Compound & Space group & System & Method & Calculated Eg (direct) [eV] & expt. \\
\hline
Cu3TaAs2I2 & Cmm2 & - & r²SCAN0 & 2.392 & - \\
BiScLa2O6 & Fm-3m & - & revPBE & 0.217 & - \\
Ta2O5 & Cmmm & - & HSE06@PBE & 4.520 & Ta2O5 (Amm2): band gap 4.0 eV (powder, diffuse reflectance) \\
ordered SnS0.25Se0.75 & Pm & - & GW (G₀W₀@PBE) & 1.100 & SnS0.25Se0.75 (alloy, Pnma): band gap 0.94 eV (300 K) \\
GaS & R3m & +1.2% axial strain in the [0001] direction & DFT (PBE) & 1.726 & unstrained GaS (P63/mmc): smallest direct gap 2.83 eV (single crystal, 298 K, E0 reflection peak at zone centre, possibly excitonic, same for both polarizations) \\
PbK4Te3 & I4/mcm & - & PBE0 & 2.209 & - \\
Ga4AlAs5 & Imm2 & - & HSE06@PBE & 1.397 & Al0.2Ga0.8As (alloy, F-43m): band gap 1.76 eV (film, low temperature, -400 mV bias, photocurrent onset) \\
PtPdS4 & - & sheet, -1.5% biaxial strain in its plane & r2SCAN meta-GGA & 1.554 & - \\
pyrite-type HInO2 & - & - & HSE06@PBE & 3.275 & HInO2 (Pmn21): optical gap 3.7 eV (at an unstated temperature, by diffuse reflectance, on a powder) \\
HgFI & P-4m2 & - & HSE06@PBE & 1.445 & - \\
tetragonal ZrO2 & - & -0.5% axial strain in the [001] direction & HSE06@PBE & 6.181 & ZrO2 (tetragonal, P42/nmc): smallest direct gap 5.87 eV (film, nanostructure, 5 nm layers in Al2O3 nanolaminate, Al2O3 absorption subtracted, optical transmission and reflection) \\
Sr2BN2Cl & R-3m & keeping the Sr2BN2Br lattice & HSE06@PBE & 3.955 & - \\
Ag2ZnSnS4 & I-42m & +0.75% biaxial strain in the (110) plane & HSE06@PBE & 1.197 & - \\
Al5GaAs4Sb2 & P1 & +2% biaxial strain in the (100) plane, other dimensions held & PBE0@PBE & 1.967 & - \\
cubic HfSrO3 & - & under 4.5 GPa & HSE06 hybrid DFT & 5.666 & HfSrO3 (Pnma): band gap 6.1 eV (film, spectroscopic ellipsometry) \\
Rb2Te & P6_3/mmc & keeping the K2Te lattice & GW (G₀W₀@PBE) & 3.457 & - \\